First-principles data

DFT (PBEsol) gives the (010) surface of HgCu2SiS3Se in No. 8 (15.5 Å film) an electron affinity of 4.73 eV. CHGNet 0.3.0 (machine-learned potential) gives TaHfVO6 in No. 102 a lowest optical phonon at the zone centre (negative if imaginary) of 49.59 cm⁻¹. mBJ predicts that ZnAgCuSiS4 in No. 7 has a calculated band gap of 2.14 eV. r2SCAN+SOC gives a neutral interstitial C atom (C_i) in SnGaMg6 in No. 123 (32-atom cell) a density of states within about 0.4 eV of the Fermi level of 0.343 states/eV per atom. DFT (PBEsol) gives Zr10Si7 in No. 162 a density of states within about 0.4 eV of the Fermi level of 0.599 states/eV per atom. DFT (LDA) predicts that Au3Ba2 in No. 166 has a calculated band gap of 0.00 eV. SCAN0 gives triclinic bismuth tantalate a calculated widest gap near the Fermi level of 5.151 eV and a calculated gap between filled and empty levels of 5.151 eV. In the lab, it shows a band gap of 3.06 eV (powder, UV-vis diffuse reflectance). PBEsol+SOC predicts that the (10-10) surface of CeNiZn in P-62m (5.9 Å film) has a net moment of 0.24 μB per atom. DFT (PBEsol) predicts that substitutional Ag on the Pt site (Ag_Pt) in GaPt2Mg in No. 123 (1 in 16) has a density of states within about 0.4 eV of the Fermi level of 0.285 states/eV per atom. DFT (PBEsol) gives the (010) surface of Sn2In3Mg in No. 65 (14.3 Å film) (remark: doubtful) a surface energy of 0.44 J/m². SCAN+rVV10 predicts that substitutional In on the Hg site (In_Hg) in HgCdRbCsSb2 in No. 156 (1 in 4) (remark: doubtful: it includes the strain energy of another functional's geometry) has a substitution energy of 0.58 eV. DFT (r2SCAN) gives the (11-20) surface of AlGaBa in No. 187 (17.7 Å film) a density of states within about 0.2 eV of the Fermi level of 0.628 states/eV per atom.